Computed values

1. hawleyite (CdS), -1.5% [001] uniaxial strain: GGA-PBEsol (remark: doubtful) average ε$_{∞}$ 6.479, zero-frequency electronic refractive index (directional average) 2.545; vs measured: unstrained CdS (hawleyite, F-43m): refractive index = 2.5 (at 589 nm); unstrained CdS (zincblende, F-43m): electronic permittivity = 5.27
2. CuAlO$_{2}$ (R3m, no. 160): rigid-ion Morse (force field) (remark: without LO-TO splitting) maximum zone-center phonon frequency (no LO-TO splitting) 855 cm-1; vs measured: CuAlO2 (delafossite, R-3m): highest zone-centre phonon = 767 cm⁻¹ (powder, Raman spectroscopy)
3. Hf$_{2}$CSi (R-3m, no. 166): PET-OMAD-S (machine-learned potential) mean atomic volume 15 Å3/atom
4. SnSi$_{2}$Ge$_{3}$ (I-4m2, no. 119), +3% isotropic strain within the (001) plane: GGA-PBE (remark: doubtful) E$_{strained}$ − E$_{unstrained}$ 14.49 meV per atom
5. RbBi$_{2}$ (Fd-3m, no. 227): GGA-PBE (remark: doubtful: the k-mesh, or the interpolation on it, may be too coarse) density of states N(E) averaged over approximately E$_{F}$ ± 0.2 eV 0.664 states/eV per atom
6. ordered Si$_{0.5}$Sn$_{0.5}$ (R3m, no. 160), -1% isotropic strain within the (0001) plane: GGA-PBEsol mean atomic volume 27 Å3/atom
7. Mo6PtAl (Pm-3), +2.25% uniaxial strain along [111]: MACE-MPA-0 (machine-learned potential) E$_{strained}$ − E$_{unstrained}$ 4.623 meV per atom, uniaxial stress σ (positive in tension) 4.237 GPa
8. h-BN (P6$_{3}$/mmc, no. 194): LDA mean atomic volume 9 Å3/atom; vs measured: volume = 9.04 Å³/atom (diffraction)
9. SnTe$_{2}$ (Fd-3m, no. 227): AM05 density of states N(E) averaged over approximately E$_{F}$ ± 0.4 eV 0.626 states/eV per atom
10. Ba3PbF8 (Pm-3m): PBE0@PBE calculated E$_{gap}$ 7.7 eV
11. ordered Si$_{0.5}$Ge$_{0.125}$Sn$_{0.375}$ (Cmm2, no. 35), -0.8% isotropic strain within the (001) plane: PET-OMAD-S (machine-learned potential) E$_{strained}$ − E$_{unstrained}$ 0.832 meV per atom, mean in-plane stress σ$_{∥}$ (positive = tensile) -0.696 GPa
12. Au$_{3}$Cu$_{2}$Ag$_{3}$ (P-4m2, no. 115), +1.5% isotropic strain within the (001) plane: GGA-PBE calculated E$_{gap}$ 0.0 eV